DFT results

AgPd$_{2}$AuGe$_{2}$ (space group P3m1), lattice fixed to that of AgPd$_{2}$AuSn$_{2}$
functional: DFT-PBEsol
electronic DOS in a window of about ±0.2 eV centered on the Fermi energy: 0.478 states/eV per atom

HgZnSiSe$_{2}$S$_{2}$ (space group P-4), +3% (110) biaxial strain, out-of-plane dimension fixed
functional: DFT-PBEsol
average nearest-neighbor distance: 2.310 Å
shortest Se–neighbor distance in the first coordination shell: 2.303 Å
distance from Se to its farthest first-shell neighbor: 2.675 Å

NaSb (space group P4/mmm)
functional: SevenNet-l3i5 (machine-learned potential)
average volume per atom: 26 Å^3/atom
measured: NaSb (P21/c): volume = 29.80 Å³/atom (diffraction)

MoVS$_{4}$ (space group P-6m2), under biaxial strain of +2% in the (0001) plane
functional: rev-vdW-DF2
net magnetic moment μ: 0.1 μ_B/atom

rutile TiO$_{2}$ (space group P4$_{2}$/mnm), under biaxial strain of +3% in the (110) plane
functional: PET-MAD-S 1.6 (machine-learned potential)
average volume per atom: 11 Å^3/atom
measured: unstrained TiO2 (P42/mnm): volume = 10.41 Å³/atom (diffraction)

SnPbSi (space group Cm)
functional: DFT (LDA)
average volume per atom: 29 Å^3/atom

HfNbSe$_{4}$ (space group P-4m2)
functional: DFT-PBE
theoretical band gap E$_{g}$: 0.0 eV

diamond (C), under biaxial strain of -0.75% in the (111) plane
functional: PBE+D4
energy difference ΔE with respect to the unstrained lattice: 2.544 meV atom⁻¹
direction-averaged in-plane stress σ$_{ip}$ (positive for tension): -9.786 GPa

PtNiSi (space group Pm)
functional: MACE-MPA-0 (machine-learned potential)
softest optical mode frequency at q = 0 (negative if unstable): 58.88 cm^-1

willemite-II Si$_{3}$N$_{4}$, +2% (001) biaxial strain, out-of-plane dimension fixed
functional: PBE0@PBE
theoretical band gap E$_{g}$: 6.1 eV
measured: unstrained Si3N4 (amorphous): band gap = 5.0 eV (298 K)

VNbO4 (space group Pmmm), spins alternating (001) planes
functional: DFT-PBE
electronic DOS in a window of about ±0.4 eV centered on the Fermi energy: 0.626 states/eV per atom
near-E$_{F}$ spin polarization: 2.81 %
maximum site-projected spin moment: 1.543 μ_B
ΔE with respect to the FM-initialized state: 98.27 meV per V atom

MgZnF$_{4}$ (space group Cmmm)
functional: DFT-PBE
remark: doubtful
harmonic mean of the directional hole effective masses: 2.886 m_e